DFT results

LDA predicts that HgInSSe (P-6m2) has a mean density of states in a window of roughly ±0.2 eV centred on E_F of 0.265 states/eV per atom and a Fermi-surface average of v_F of 7.585 10⁵ m/s. PBE0 gives As2 Ca1 Cd2 (P-3m1) (ε_biax = +1.5% in the (0001) plane) a calculated smallest valence-to-conduction band gap at the same k-point of 1.374 eV. PBE gives Hf1 O4 V1 (P-4m2) a cell volume per atom of 10.4 Å3/atom. LDA gives K1 Nb1 O6 Sr1 Zr1 (F-43m) an average electron effective mass of 0.46 m_e. HSE06 predicts that zinc-blende BeSe (F-43m) (-1.2% uniaxial strain along [111]) has a calculated smallest valence-to-conduction band gap at the same k-point of 5.498 eV. In experiments on unstrained BeSe (zincblende, F-43m), the smallest direct gap is 5.5 eV (direct gap at zone centre). PBE gives Al1 Co1 Mn1 Ta1 (F-43m) (+1.5% strain applied along the [110] axis) a cell volume per atom of 13.3 Å3/atom. LDA gives Cu3As (I-43d) (-2.25% uniaxial strain along [001]) a ρ of 8.495 g/cm³, a mean nearest-neighbor separation of 2.372 Å, a minimum first-shell distance around As of 2.367 Å, a longest As bond length in the first coordination shell of 2.553 Å and an average transverse strain of 0.873 %. In experiments on unstrained Cu3As (domeykite, I-43d), the density is 8.05 g/cm³ (294 K). r2SCAN predicts that Ga5Al3S8 (P3m1) (on the lattice of Ga5Al3Se8) (remark: doubtful) has an average electron effective mass of 0.28 m_e. PBE gives Hf1 N3 Nb1 Zr1 (P3m1) an enthalpy of formation of -1.58 eV atom⁻¹. r2SCAN predicts that CuAu-ordered In0.5Ga0.5Sb (P-4m2) has a c44 of 34.30 GPa, a ν (Hill average) of 0.260, a Vickers hardness (empirical model) of 4.058 GPa, a polycrystalline longitudinal elastic wave velocity v_l of 3.863 km s⁻¹, a transverse wave speed c_T in a polycrystalline solid of 2.199 km s⁻¹ and a Debye temperature from elastic wave velocities of 229.3 K. PET-OMat-S (machine-learned potential) gives Bi2 Fe1 La1 O6 (R3) a c11 of 138.4 GPa, a c12 of 115.7 GPa, a c13 of 51.43 GPa, a c33 of 100.3 GPa and a c44 of 25.18 GPa. GW (G₀W₀@PBEsol) predicts that As1 Bi1 Se2 Te1 (R3m) (fixed BiSbSe2Te cell) has a calculated smallest valence-to-conduction band gap at the same k-point of 0.690 eV. PBE predicts that ordered Ta0.6Nb0.4Ru (P2/m) (+6.75% shear, axes [001] and [010]) has a calculated E_g of 0.00 eV. PBE+SOC predicts that an ultrathin sheet of indium monosulfide (uniaxial strain of +1.5% in the sheet plane, transverse to the shortest primitive vector) has an average electron effective mass of 0.24 m_e. PET-OMAD-S (machine-learned potential) gives Li1 Ru1 Zn2 (Fm-3m) (remark: without LO-TO splitting) a highest optical phonon frequency at Γ of 405 cm⁻¹. vdW-DF-cx gives rhombohedral rubidium germanium iodide (R3m) (ε_biax = +3% in the (10-10) plane) (remark: doubtful: the k-mesh, or the interpolation on it, may be too coarse) an average electron effective mass of 0.17 m_e. MACE-MPA-0+D3(BJ) (machine-learned potential) gives Ga1 La1 O6 Sc2 (R3) a lowest zone-center optical phonon frequency (negative if imaginary) of 119.3 cm⁻¹. r²SCAN+D3(BJ)-ATM predicts that Hf1 S1 Se1 (P3m1) (ε_biax = +3% in the (0001) plane) has a cell volume per atom of 25.1 Å3/atom. RPBE predicts that ordered Sn0.5Ge0.5 (Fmmm) (+1.5% shear, axes [010] and [100]) has a mean density of states in a window of roughly ±0.2 eV centred on E_F of 0.400 states/eV per atom. PET-OMat-S (machine-learned potential) predicts that a sheet of MoS2 (+3% uniaxial strain along a shortest lattice vector) has an E_strained − E_unstrained of 8.620 meV atom⁻¹ and a uniaxial membrane stress (negative in compression) of 3.041 N/m. LAK predicts that B1 rubidium bromide has a cell volume per atom of 40.7 Å3/atom. Measurements on RbBr (Fm-3m) find a volume of 40.65 Å³/atom (diffraction). PBE predicts that YScInN3 (Cmmm) has a calculated E_g of 0.58 eV. PBE+D3(BJ) predicts that PtS2 (P63mc) (on the lattice of SnS2) (remark: without LO-TO splitting) has a highest optical phonon frequency at Γ of 316 cm⁻¹. In the lab, PtS2 (P-3m1) shows a highest zone-centre phonon of 343 cm⁻¹ (film, Raman). PET-OMat-S (machine-learned potential) predicts that Zr3Mg (Pm-3m) has a cell volume per atom of 22.4 Å3/atom.